Computed values

Q: What does PBE give for tetragonal Fe2CoPd (space group P4/mmm)?
A: The net moment is 1.93 μB/atom.

Task: estimate the PBEsol result for monoclinic HCrO2 (space group Pm) (ε_[001] = +2.4%, uniaxial).
Answer: net moment 0.00 μB/atom

Task: estimate the PBEsol result for tetragonal Sr2RuTaO6 (space group P4/mmm).
Answer: net moment 0.10 μB/atom

Q: What does PBEsol give for cubic GdAg3B (space group Pm-3m)?
A: The net moment is 1.43 μB/atom.

Q: What does r²SCAN give for tetragonal La2FeAlO6 (space group P4/mmm) (remark: doubtful)?
A: The net moment is 0.25 μB/atom.

Q: What does WC give for NbV3O8 (space group Cmmm) (+3.38% shear strain between [001] and [010])?
A: The net moment is 0.33 μB/atom.

Experiment gives GdNi2B2C (I4/mmm) a saturation moment per atom of 1.2 μB (single crystal, in a saturating field, 1.5 K, extraction magnetometry).
Task: estimate the PBEsol result for GdNi2B2C (space group I4/mmm).
Answer: net moment 1.17 μB/atom

Q: What does r²SCAN give for tetragonal Sr2CrGe2O8 (space group P4bm)?
A: The net moment is 0.15 μB/atom.

Task: estimate the PBEsol result for CdCoO3 (space group P4/mmm) (started as P4/mmm).
Answer: net moment 0.48 μB/atom

Q: What does r²SCAN give for rhombohedral Ni3SO6 (space group R3) (magnetic moments reversed on every other (10-10) plane)?
A: The net moment is 0.00 μB/atom.

Task: estimate the PBE result for Mn3Co5C2 (space group P4/mbm).
Answer: net moment 1.40 μB/atom

Task: estimate the PBE result for LaMn4Zn8 (space group I4/mmm) (on the lattice of LaMn4Al8).
Answer: net moment 0.81 μB/atom

Q: What does PBEsol give for cubic Co3NiV8 (space group Pm-3m) (remark: doubtful)?
A: The net moment is 0.11 μB/atom.

Q: What does LDA give for TaNb2Co3 (space group P4/mmm) (spins ferromagnetic)?
A: The net moment is 0.00 μB/atom.

Task: estimate the r²SCAN result for cubic BiCo7O12 (space group Im-3).
Answer: net moment 0.10 μB/atom

Task: estimate the PBE result for tetragonal Cu7MnAs4 (space group P-42m) (pressurized to 1 GPa).
Answer: net moment 0.21 μB/atom

Q: What does PBEsol give for TaVO4 (space group Cmmm) (on the lattice of TaNbO4)?
A: The net moment is 0.30 μB/atom.

Q: What does PBE give for monoclinic Co2GeWO7 (space group Cm)?
A: The net moment is 0.55 μB/atom.

Q: What does PBE give for orthorhombic Rb2OsCl3Br3 (space group Fmm2) (with the lattice vectors of K2OsCl3Br3)?
A: The net moment is 0.22 μB/atom.

Q: What does LDA give for trigonal TaVS2Se2 (space group P3m1)?
A: The net moment is 0.12 μB/atom.

Task: estimate the PBE+U result for Mg4GdZn8 (space group C2/m).
Answer: net moment 0.00 μB/atom

Q: What does r²SCAN give for CoNiSi (space group F-43m)?
A: The net moment is 0.63 μB/atom.

When CrTe (P63/mmc) is measured, the saturation moment per atom is 1.23 μB (B8_1 (NiAs type), given as 2S).
Q: What does HSEsol give for NiAs-type CrTe (space group P63/mmc)?
A: The net moment is 2.00 μB/atom.

Experimentally, VBO3 (R-3c) has a saturation moment per atom of 0.362 μB (single crystal, static magnetisation).
Task: estimate the optB86b-vdW result for calcite-type VBO3 (magnetic moments reversed on every other (0001) plane).
Answer: net moment 0.00 μB/atom

Task: estimate the PBE+U result for hexagonal Gd3WO6Br3 (space group P63/m).
Answer: net moment 1.62 μB/atom

Task: estimate the r²SCAN result for Na2CoSnO4 (space group C2/m) (+1% biaxial strain in the (001) plane).
Answer: net moment 0.38 μB/atom

Task: estimate the PBEsol result for monoclinic MnFe2 (space group C2/m) (ε_[100] = -0.75%, uniaxial) (remark: doubtful).
Answer: net moment 0.00 μB/atom

Task: estimate the optB88-vdW result for trigonal MnNiAs2 (space group P-3m1) ((0001) in-plane biaxial strain of -2.4%) (remark: not the ground state).
Answer: net moment 0.55 μB/atom

Q: What does PBEsol give for orthorhombic MnCoF4 (space group Cmmm) (ε_[100] = +0.8%, uniaxial)?
A: The net moment is 0.33 μB/atom.

Q: What does rev-vdW-DF2 give for rhombohedral NiBrI (space group R3m) ((0001) in-plane biaxial strain of -2%)?
A: The net moment is 0.00 μB/atom.

Task: estimate the PBE result for Co2Si (space group Fm-3m).
Answer: net moment 0.19 μB/atom

Q: What does TPSS give for cubic BaSrFeBiO6 (space group F-43m) ((001) in-plane biaxial strain of +3.6%) (remark: not the ground state)?
A: The net moment is 0.31 μB/atom.